First-principles data

Within GGA-PBEsol, the (11-20) surface of Ga3AsSb2 (space group P3m1) (6.3 Å film) is found to have a vacuum work function of 4.74 eV.
A neutral N vacancy (V<sub>N</sub>) (site 3 of 4) in AlB<sub>3</sub>N<sub>4</sub> (space group Pm) (32 atoms per supercell, pure elements as reference) was studied in DFT-LDA (remark: doubtful: it includes the strain energy of another functional's geometry), where its defect formation enthalpy ΔH<sub>f</sub> equals 5.26 eV.
As measured, SnO (P4/nmm) has an optical gap of 4.2 eV (nanostructure, 1 layer, electron energy-loss onset). A two-dimensional structure of alpha-SnO (3-layer-thick film) was studied in GGA-PBE, where its theoretical bandgap energy equals 0.45 eV.
Within rSCAN, a Ga-for-Cd substitution (Ga<sub>Cd</sub>) in pseudocubic CdIn<sub>2</sub>Se<sub>4</sub> (1-in-4 replacement) (remark: doubtful: it includes the strain energy of another functional's geometry) is found to have a substitutional energy of 0.90 eV.
An Ir-for-Ru substitution (Ir<sub>Ru</sub>) in RuNiSi<sub>2</sub> (space group P2<sub>1</sub>) (doped with 25% iridium) was studied in r²SCAN, where its theoretical E<sub>LUMO</sub> − E<sub>HOMO</sub> equals 0.000 eV.
A Sn-for-Ga substitution (Sn<sub>Ga</sub>) in Mo<sub>2</sub>GaC MAX phase (space group P6<sub>3</sub>/mmc) (ε<sub>biaxial</sub> = +1.2%, strain plane (0001) in the ordered-cell basis, Sn doping level 12.5%) was studied in GGA-PBEsol, where its average DOS within approximately ±0.4 eV of the Fermi level equals 0.591 states/eV per atom.
Within optB88-vdW, HfZrN<sub>2</sub>(11-20) (space group P-6m2) (4.7-Å-thick slab) is found to have an average DOS within approximately ±0.2 eV of the Fermi level of 0.658 states/eV per atom.
Measurements on GaSb (cubic, F-43m) find an electron affinity of 4.06 eV (300 K). Within PBEsol+D3, 2H-GaSb(11-20) (6.5-Å-thick slab) is found to have an E<sub>vac</sub> − E<sub>CBM</sub> of 4.36 eV.
A neutral Si vacancy (V<sub>Si</sub>) in FeSi-type CoSi (in the cobalt-rich limit, using a cell of 32 atoms) was studied in GGA-PBEsol, where its defect formation enthalpy ΔH<sub>f</sub> equals 1.63 eV.
Within PET-MAD-S 1.6+D3(BJ) (machine-learned potential), Mg<sub>6</sub>SeTe<sub>5</sub> (space group P-3m1) is found to have a ΔE<sub>f</sub> of -1.08 eV/atom.
Within r²SCAN, a two-dimensional structure of Ga<sub>6</sub>Te<sub>3</sub>SeS<sub>2</sub> (remark: doubtful: it includes the strain energy of another functional's geometry) is found to have an E<sub>mix</sub> (reference: Ga<sub>2</sub>TeSe and Ga<sub>2</sub>TeS sheets of the same type) of -1.770 meV per atom.
face-centered cubic Ru(311) (9.2-Å-thick slab) was studied in optB88-vdW (remark: doubtful: it includes the strain energy of another functional's geometry), where its surface energy γ equals 3.15 J m⁻².
Within GGA-PBE, SnSiO<sub>4</sub>(100) (space group C2) (10.0-Å-thick slab) is found to have a vacuum work function of 6.90 eV.
Within DFT-LDA, a F-for-O substitution (F<sub>O</sub>) (next to 1 Sc and 2 Ta) in ScTaO<sub>4</sub> (space group I-4m2) (doped with 25% fluorine) (remark: doubtful: the cells may be in different spin or electronic states, so their differences needn't come from the stated change) is found to have a theoretical largest energy gap near the Fermi level of 3.351 eV.
YSc<sub>3</sub>Al<sub>2</sub>N<sub>6</sub> (space group Pmm2) was studied in GGA-PBEsol (remark: doubtful), where its effective mass of electrons equals 0.28 mₑ.
Within r²SCAN, Li6VBr2Cl6 (space group Fm-3m) (remark: doubtful) is found to have a hole conductivity effective mass (directional harmonic mean) of 7.499 mₑ.
As measured, bulk Si (diamond, Fd-3m) has a smallest direct gap of 3.4 eV (approximate). hexagonal diamond Si(11-20) (H-terminated 9.5 Å slab) was studied in HSE, where its theoretical lowest direct bandgap equals 2.244 eV.
A (110) film of Na3Bi (about 13 Å thick, with Au for the outermost Na) was studied in HSE, where its theoretical bandgap energy equals 0.00 eV.
Within PW91, BPS<sub>4</sub>(100) (space group I-4) (5.3-Å-thick slab) is found to have an E<sub>vac</sub> − E<sub>CBM</sub> of 3.50 eV.
A neutral Bi vacancy (V<sub>Bi</sub>) (site 1 of 2) in MgBi<sub>2</sub>TiO<sub>6</sub> (space group R3) (30-atom simulation cell) was studied in DFT-LDA (remark: doubtful: the moment doesn't fit the electron count, so bands are partly filled on this k-mesh), where its total magnetic moment per cell equals 0.726 Bohr magnetons and its maximum local spin moment equals 0.102 Bohr magnetons.
Within GGA-PBE, Mg<sub>3</sub>Cd<sub>3</sub>S<sub>3</sub>Te<sub>2</sub>Se(10-10) (space group P31m) (13.0-Å-thick slab) is found to have an E<sub>vac</sub> − E<sub>VBM</sub> of 5.95 eV.
Within GGA-PBEsol, the (11-20) surface of NbSiC2 (space group R3m) (6.4 Å film) is found to have an E<sub>vac</sub> − E<sub>VBM</sub> of 4.16 eV.
When ZnS (F-43m) is measured, a = 5.42 Å (β). Within GGA-PBEsol, zinc-blende ZnS is found to have a length of lattice vector a of 5.358 Å.
GeSiO<sub>4</sub>(001) (space group P-42<sub>1</sub>m) (11.2-Å-thick slab) was studied in revPBE, where its E<sub>vac</sub> − E<sub>CBM</sub> equals 5.24 eV.
Within LAK, LaY<sub>3</sub>Zr<sub>4</sub>O<sub>14</sub> (space group R-3m) (remark: doubtful: it includes the strain energy of another functional's geometry) is found to have a ΔE<sub>f</sub> of -3.87 eV/atom.
Within GGA-PBEsol, a neutral N vacancy (site 2 of 4) in InAl3N4 (space group P3m1) (32-atom cell) is found to have a mean outward relaxation of the nearest neighbours around the defect of 0.051 Å and a maximum host-atom displacement Δr<sub>max</sub> of 0.249 Å.
AlN(10-10) (21.4-Å-thick slab) was studied in MEAM (force field), where its surface energy γ equals 1.61 J m⁻².
Within GGA-PBEsol, MgZn<sub>5</sub>S<sub>4</sub>Te<sub>2</sub> (space group P3m1) is found to have a length of lattice vector a of 3.970 Å and a c-axis lattice parameter of 19.86 Å.
Cl substituting for O (3-fold site) in LaTi2BiO6 (space group R32) (1 in 18) was studied in GGA-PBEsol, where its substitutional energy equals 3.40 eV.
Within PET-OMat-S (machine-learned potential), a Pb-for-In substitution (Pb<sub>In</sub>) in KInTe<sub>2</sub> (space group I4/mcm) (1-in-8 replacement) is found to have a substitutional energy of 0.73 eV.
Within PET-OMat-S (machine-learned potential), Zn substituting for Sn in rock-salt SnP (space group Fm-3m) (1 in 16) is found to have a substitutional energy of 0.31 eV.
Within GGA-PBEsol, a film with its surfaces parallel to the (110) planes of MgAu (roughly 9 Å in thickness, outermost Mg sites occupied by Cd) is found to have a mean nearest-neighbor separation of 2.774 Å, a distance between the outermost atomic planes of 7.043 Å and a separation between a replacement atom and the closest atom in the rest of the thin film of 2.824 Å.